Calculations on CaNiSi (P4/nmm) with OFR2 yield a volume of 18 Å³ per atom.
With DFT (LDA), we obtain for AgGaHg2S2Se2 (Fmm2) a formation enthalpy of -0.4 eV/atom.
With BEEF-vdW, we obtain for LaFeO3 (Imma) a total magnetic moment per atom of 0.7 μ_B/atom. As measured, LaFeO3 (orthorhombic perovskite, Pnma) has a saturation moment per atom of 0.0088 μB (single crystal, in a saturating field, weak ferromagnetic moment of canted antiferromagnet).
With HISS+SOC, we obtain for InSiTe3 (P-31m) a calculated direct gap Eg,dir of 1.321 eV.
With DFT (r2SCAN), we obtain for AsInS (P21/m) (remark: doubtful: differences from other cells or methods may come from unequal k-meshes, smearings or other settings) a minimum optical phonon frequency ω_min at the Γ point (imaginary modes negative) of -30.56 1/cm.
With r²SCAN+rVV10, we obtain for TaNb6VSe4 (I4mm) (remark: doubtful: it includes the strain energy of another functional's geometry) a formation enthalpy of -0.6 eV/atom.
With DFT (r2SCAN), we obtain for Au3Li (Fmmm) a volume of 16 Å³ per atom. Measurements on Au3Li (Pm-3m) find a volume of 15.68 Å³/atom (diffraction).
With DFT (r2SCAN), we obtain for CoNa2O2 (R-3m) a volume of 15 Å³ per atom.
With hybrid DFT (HSE06), we obtain for Br6CdLi2Sn (R3) (+1.5% biaxial strain in the (10-10) plane) (remark: without LO-TO splitting) an ω_max(Γ) of 214 1/cm.
With hybrid DFT (HSE06), we obtain for Cs2PtI6 (Fm-3m) a lattice constant a of 11.70 angstrom, a ρ_calc of 5.072 g/cm^3 and a mean nearest-neighbour (NN) spacing of 3.003 angstrom. In the lab, it shows a = 11.158 Å (diffraction).
With r²SCAN0, we obtain for H4PdSr2 (I4/mmm) a calculated Eg of 2.2 eV.
With MACE-MPA-0 (machine-learned potential), we obtain for Pt3Ti (I4/mmm) a volume of 15 Å³ per atom. When Pt3Ti (P-3m1) is measured, the volume is 14.61 Å³/atom (diffraction).
With DFT (PBEsol), we obtain for boron nitride (F-43m) a volume of 6 Å³ per atom. As measured, it has a volume of 5.91 Å³/atom (diffraction).
Calculations on CdMgO2 (R3m) with DFT (PBEsol) (remark: without LO-TO splitting) yield an ω_max(Γ) of 556 1/cm.
With PET-OMAD-S (machine-learned potential), we obtain for Mg2OS3Sn (Cm) a volume of 21 Å³ per atom.
Calculations on NbRuSi2 (P4/nmm) with PBEsol+DMFT yield a calculated Eg of 0.0 eV.
Calculations on Zn2Sn2S3Se (R3m) with PET-OMAD-S (machine-learned potential) yield a minimum optical phonon frequency ω_min at the Γ point (imaginary modes negative) of -48.34 1/cm.
With mTASK, we obtain for MoSe6SnW (Cm) (on the lattice of SnWMoS6) a DOS within ~0.2 eV of EF of 0.117 states/eV per atom.
With hybrid DFT (HSE06), we obtain for BiBr6InK2 (R3) a lattice constant a of 8.087 angstrom, a lattice parameter c of 21.16 angstrom, a ρ_calc of 3.663 g/cm^3, a mean nearest-neighbour (NN) spacing of 3.000 angstrom and an average distance between Br and its 4 nearest neighbours of 3.224 angstrom.
Calculations on Al2As2InN (Imm2) with PET-MAD-S 1.6 (machine-learned potential) yield a B0 of 85 GPa.
Calculations on Sr2ZnAsSb (P21/m) with HLE17 (remark: doubtful) yield an electron effective mass m* of 0.57 m0.
Calculations on Al2CaMgZn2 (P-3m1) with PBEsol+D3(BJ) yield a calculated Eg of 0.0 eV.
Calculations on θ-tantalum(III) nitride (-1.5% biaxial strain in the (10-10) plane) with DFT (r2SCAN) yield a volume of 11 Å³ per atom. Experimentally, unstrained TaN (P-6m2) has a volume of 10.78 Å³/atom (diffraction).
With DFT (LDA), we obtain for BrHSTl2 (P4mm) (on the lattice of Tl2HSI) (remark: without LO-TO splitting) an ω_max(Γ) of 2488 1/cm.
With PET-OMAD-S (machine-learned potential), we obtain for HfIr2In (Fm-3m) a formation enthalpy of -0.6 eV/atom.
With hybrid DFT (HSE06), we obtain for CaO4Sr3 (Pm-3m) a lattice constant a of 5.087 angstrom, a ρ_calc of 4.629 g/cm^3, a mean nearest-neighbour (NN) spacing of 2.543 angstrom, a smallest first-neighbour distance of calcium of 2.543 angstrom and a maximum first-shell bond length around calcium of 2.543 angstrom.
With DFT (r2SCAN), we obtain for Pb3Rh4SiY4 (I4mm) a formation enthalpy of -0.7 eV/atom.
Calculations on AgAs2Ba2Ni (P-6m2) with PET-OMat-S (machine-learned potential) yield a B0 of 50 GPa.
With HSE12+SOC, we obtain for B19 WIr (Pmma) (-2.25% biaxial strain in the (010) plane) (remark: without LO-TO splitting) an ω_max(Γ) of 215 1/cm.
Calculations on Sr2HgGe (Fm-3m) with hybrid DFT (HSE06) yield a calculated Eg of 0.3 eV.
With PET-OMat-S+D3(BJ) (machine-learned potential), we obtain for zirconium(IV) molybdate (C2/m) a minimum optical phonon frequency ω_min at the Γ point (imaginary modes negative) of 71.43 1/cm.
With DFT (PBEsol), we obtain for InGaS2Se (Cm) (+1.5% biaxial strain in the (001) plane) a minimum optical phonon frequency ω_min at the Γ point (imaginary modes negative) of 28.05 1/cm.